compound	symmetry	case	method	remark	result	lab value
SiO<sub>2</sub> (silicon(IV) oxide)	Fddd	B<sub>Si</sub> defect, 1 in 12	DFT (PBEsol)	-	calculated widest gap near the Fermi level 5.400 eV; calculated gap between filled and empty levels 0.000 eV	undoped SiO2 (α-quartz, P3121): band gap 8.9 eV
MgZn<sub>2</sub>O<sub>3</sub>	P3m1	Fe<sub>Zn</sub> defect (site 2 of 4), 1 in 12	HSEsol	doubtful: the moment doesn't fit the electron count, so bands are partly filled on this k-mesh	calculated widest gap near the Fermi level 2.457 eV; calculated gap between filled and empty levels 0.000 eV; net spin moment of the cell 4.222 μB; largest spin moment on one atom 3.738 μB	MgZn2O3 (alloy, P63mc): band gap 3.99 eV (film, optical transmission)
ordered In0.25Ga0.25Al0.5N	Pm	neutral vacant In site (Va(In)), 32 atoms/cell	DFT (PBEsol)	-	calculated widest gap near the Fermi level 1.263 eV; calculated gap between filled and empty levels 0.174 eV	-
WSSe	-	Va<sub>Se</sub><sup>0</sup> defect in a sheet, 36-atom cell	DFT (PBE)	-	calculated widest gap near the Fermi level 1.210 eV; calculated gap between filled and empty levels 1.210 eV	-
β′-molybdic oxide	P2<sub>1</sub>/c	W<sub>Mo</sub> defect (site 2 of 2), 1 in 8	r2SCAN meta-GGA	-	calculated widest gap near the Fermi level 1.874 eV; calculated gap between filled and empty levels 1.874 eV	undoped MoO3 (α, orthorhombic): band gap 3.0 eV (bulk, approximate value)
NaFeO<sub>2</sub> (sodium ferrite)	C2/m	-	r2SCAN meta-GGA	-	calculated widest gap near the Fermi level 1.018 eV; calculated gap between filled and empty levels 1.018 eV	-
TiSiO<sub>4</sub> (titanium orthosilicate)	C2	-	HSE06 hybrid DFT	-	calculated widest gap near the Fermi level 5.402 eV; calculated gap between filled and empty levels 5.402 eV	-
ordered KBr<sub>0.5</sub>Cl<sub>0.5</sub>	P4/mmm	Cl<sub>Br</sub><sup>0</sup> defect, 32-atom cell	DFT (PBEsol)	-	calculated widest gap near the Fermi level 4.361 eV; calculated gap between filled and empty levels 4.361 eV	-
TlGaSSe	-	As substituting for S in a sheet, 25% As	DFT-LDA	-	calculated widest gap near the Fermi level 0.737 eV; calculated gap between filled and empty levels 0.000 eV	-
ordered CdSe<sub>0.75</sub>Te<sub>0.25</sub>	P3m1	Va<sub>Te</sub><sup>0</sup> defect, 32-atom cell	HSE06@PBE	-	calculated widest gap near the Fermi level 1.171 eV; calculated gap between filled and empty levels 1.171 eV	-
alpha-NaFeO2-type potassium bismuth disulfide	-	Sb<sub>S</sub> defect, 1 in 14	DFT (PBE)	doubtful: the moment doesn't fit the electron count, so bands are partly filled on this k-mesh	calculated widest gap near the Fermi level 1.048 eV; calculated gap between filled and empty levels 0.000 eV	KBiS2 (R-3m): optical gap 1.55 eV (at room temperature, by diffuse reflectance, on a powder)
Zr<sub>3</sub>GeO<sub>8</sub>	I-42m	-	r2SCAN meta-GGA	-	calculated widest gap near the Fermi level 4.580 eV; calculated gap between filled and empty levels 4.580 eV	-
CdZnSn<sub>2</sub>O<sub>6</sub>	R3	Ta<sub>Sn</sub> defect (site 1 of 2), 1 in 8	rev-vdW-DF2	-	calculated widest gap near the Fermi level 1.405 eV; calculated gap between filled and empty levels 0.000 eV	-
ordered Mg<sub>0.25</sub>Cd<sub>0.75</sub>O	Amm2	La<sub>Mg</sub> defect, 1 in 4	revTPSS	-	calculated widest gap near the Fermi level 0.427 eV; calculated gap between filled and empty levels 0.000 eV	-
ordered MoS<sub>1.75</sub>Se<sub>0.25</sub>	P3m1	-	DFT-LDA	-	calculated widest gap near the Fermi level 0.587 eV; calculated gap between filled and empty levels 0.587 eV	-
GeBi3SbTe7	P3m1	neutral Bi-on-Te antisite (site 2 of 7), 36-atom cell	HSEsol	-	calculated widest gap near the Fermi level 0.574 eV; calculated gap between filled and empty levels 0.000 eV	-